Calculations on Lu2TaNbO8 in P2 (-1.5% axial strain in the [100] direction) with DFT-PBE yield a first-shell Lu bond distance (max.) of 2.594 Å and an average lateral strain of 0.613 %.

Calculations on HfMoN2 in P-3m1 ((0001) plane strained biaxially by +1.5%) with DFT-PBE yield a strain along the (0001) plane normal of -0.795 %.

With rev-vdW-DF2, we obtain for FeWS3Se in P3m1 (at 1.5 GPa) an atomic volume of 17 Å³/atom.

Calculations on Na2LiFeF6 in P2_1/c with DFT-r2SCAN yield a largest on-site spin moment of 4.280 μ_B.

Calculations on Ag5NiSn2 in Pmm2 (+2% uniaxial strain along [100]) with PET-OMat-S (machine-learned potential) yield a strain energy Es of 1.387 meV atom⁻¹ and a σ (uniaxial, tension positive) of 1.195 GPa.

Calculations on InGa3N3Sb in P3m1 ((0001) plane strained biaxially by -0.8%) with rVV10 yield a strain along the (0001) plane normal of 0.180 %.

When CsO3Cl (R3m) is measured, the volume is 19.67 Å³/atom (298 K, diffraction). With DFT (LDA), we obtain for CsO3Cl in R3m an atomic volume of 17 Å³/atom.

Calculations on HfTi2WN4 in P3m1 (under 4.5 GPa) with MACE-MPA-0 (machine-learned potential) yield an atomic volume of 10 Å³/atom.

Calculations on Li2TaPO6 in P4/m with PET-OMat-S (machine-learned potential) yield a frequency of the lowest Γ-point optical mode (negative values denote imaginary frequencies) of -532.1 1/cm.

Calculations on Hg2ClI in I4mm with SevenNet-0+D3(BJ) (machine-learned potential) yield a second-order elastic constant C11 of 15.76 GPa, a second-order elastic constant C12 of 16.77 GPa, a second-order elastic constant C13 of 14.02 GPa, a second-order elastic constant C33 of 59.60 GPa and a second-order elastic constant C44 of -0.33 GPa.

With DFT-PBEsol, we obtain for In3AsSb2 in I-4m2 ((100) plane strained biaxially by +0.75%) an atomic volume of 33 Å³/atom.

With DFT-PBEsol, we obtain for GaAl2B2N5 in Cm (+1% axial strain in the [001] direction) a calculated smallest direct gap of 2.976 eV.